PET-OMat-S (machine-learned potential) gives Ag5AsGa (space group P4/mmm, #123) a heat of formation of 0.07 eV/atom.
PBEsol gives Ti6FeGa2 (space group P-62m) a cell volume per atom of 15.4 Å^3/atom.
WC predicts that Ba2Cl2CuO2 (space group I4/mmm, #139) has a calculated band gap of 0.00 eV.
SevenNet-0 (machine-learned potential) predicts that Al5SiSr4 (space group Amm2, #38) has a compression modulus of 34 GPa.
LC-ωPBE gives AlCu2GaSe4 (space group Aem2, #39) ((001)-plane biaxial strain: +3.6%) a calculated band gap of 5.49 eV. As measured, unstrained CuAl0.5Ga0.5Se2 (alloy) has a band gap of 2.21 eV (single crystal, 10 K, from A exciton series, wavelength-modulated reflectivity).
MACE-MPA-0 (machine-learned potential) gives C2HfNb (space group P4/mmm, #123) (remark: without LO-TO splitting) an ω_max(Γ) of 589 cm^-1.
PBEsol+D3(BJ) predicts that C8H6S2 (space group P21/c, #14) (-1.5% axial strain in the [001] direction) has a direction-averaged hole mass mh (harmonic mean) of 5.458 m₀.
r2SCANh gives GeLu2Te (space group I-42d, #122) (fixed In2GeTe cell) a calculated lowest direct bandgap of 0.944 eV.
PBEsol predicts that tantalum pentoxide (space group Pmmn, #59) has a calculated lowest direct bandgap of 2.704 eV. Experimentally, Ta2O5 (Amm2) has a band gap of 4.0 eV (powder, diffuse reflectance).
PBEsol gives AsBiMg6Pd8 (space group P2/m, #10) a D(E) averaged from about 0.4 eV below to about 0.4 eV above EF of 0.337 states/eV per atom.
v2-sregTM gives HgPbS (space group P3m1, #156) a median of the optical transition energies of 2.773 eV.
r2SCAN-L gives B4CdMg (space group Pmma, #51) a D(E) averaged from about 0.4 eV below to about 0.4 eV above EF of 0.227 states/eV per atom.
vdW-DF-cx gives Br6CdSn (space group R-3, #148) an average electron effective mass of 0.22 m₀.
PET-OMat-S (machine-learned potential) gives Cu7Rh3 (space group Cm, #8) a heat of formation of 0.05 eV/atom.
PBEsol gives MgZn4O5 (space group Immm) (+2% biaxial strain in the (001) plane, other dimensions held) an average electron effective mass of 0.19 m₀.
M06-SX gives cadmium telluride (space group R-3m, #166) a calculated band gap of 1.40 eV. Experimentally, CdTe (phase not stated) has a band gap of 1.44 eV (300 K, direct; zincblende and wurtzite not distinguished).
r2SCAN predicts that strontium trisulfide (space group P-421m, #113) has a direction-averaged hole mass mh (harmonic mean) of 1.319 m₀, a VRH shear modulus G of 25.75 GPa, a polycrystalline Young's modulus (Hill) of 64.35 GPa, a second-order elastic constant C11 of 75.15 GPa and a second-order elastic constant C12 of 44.27 GPa.
PBEsol predicts that Nb3MoRu2 (space group P4/mmm) (+1% biaxial strain in the (001) plane) has a calculated band gap of 0.00 eV.
LAK predicts that NbWIr6 (space group P-6m2) has a cell volume per atom of 15.0 Å^3/atom.
r2SCAN predicts that MnZnZr2 (space group P4/mmm, #123) (pressurized to 5 GPa) has a cell volume per atom of 16.6 Å^3/atom.
PBEsol+SOC predicts that uranium antimonide (space group Pm-3m, #221) has a D(E) averaged from about 0.2 eV below to about 0.2 eV above EF of 2.443 states/eV per atom, a largest local spin magnetic moment μ_spin of 2.227 μ_B, a maximum absolute local orbital moment of 2.122 μ_B and an energy relative to the rock-salt phase of -38.16 meV/atom. Measurements on USb (NaCl type, Fm-3m) find an ordered moment of 2.8 μB (for U).
PBEsol gives B6Sb (space group R-3m) a compression modulus of 167 GPa.
LDA predicts that ScTiN (space group P-6m2) (at 10 GPa) (remark: doubtful: the average over energy may be far from the value at the Fermi level itself, and can even change the other way) has a D(E) averaged from about 0.2 eV below to about 0.2 eV above EF of 0.444 states/eV per atom.
PBEsol+SOC gives CoW (space group Pm-3m, #221) (remark: not the ground state) a magnetization M of 0.70 μB per atom.
AM05+SOC predicts that Cr7Ni (space group Im-3m, #229) has a magnetization M of 0.10 μB per atom.
HSE06+D3 predicts that lanthanum oxybromide (space group P4/nmm, #129) has a calculated band gap of 5.30 eV. Experimentally, LaOBr (P4/nmm) has an optical gap of 5.35 eV (powder, diffuse reflectance edge).
r2SCAN gives Al3NO7 (space group R3m, #160) a compression modulus of 139 GPa.
MACE-MPA-0 (machine-learned potential) predicts that AsK2O4Y (space group P2/m, #10) has a VRH shear modulus G of 47.62 GPa, a polycrystalline Young's modulus (Hill) of 119.3 GPa, a ν_VRH of 0.253, a longitudinal wave velocity of the polycrystalline aggregate of 5.946 km s⁻¹, an isotropic aggregate VS of 3.420 km s⁻¹ and a Debye temperature from elastic constants of 452.5 K.
r2SCAN gives lithium hexafluorohafnate (space group P-31m, #162) (pressurized to 6 GPa) a cell length a of 4.806 Å, a cell length c of 4.539 Å, a D_calc of 5.604 g/cm³, an average distance from each atom to its closest neighbor of 1.943 Å, a d_min(F–first shell) of 1.936 Å and a maximum first-shell F–neighbour separation r_max of 1.997 Å. Experiment gives Li2HfF6 (P-31m) at ambient pressure a = 4.975, c = 4.645 Å (diffraction structure determination).
r2SCAN+D3(BJ) predicts that Hf2ReS3Se3 (space group Cm, #8) ((001)-plane biaxial strain: +1%) has a cell volume per atom of 22.1 Å^3/atom.
HSE06 gives K2LiScBr6 (space group I4/m) (+0.75% biaxial strain in the (001) plane) a calculated band gap of 4.55 eV.
HSE06 gives Al3Rh2 (space group P-3m1, #164) a calculated band gap of 0.00 eV.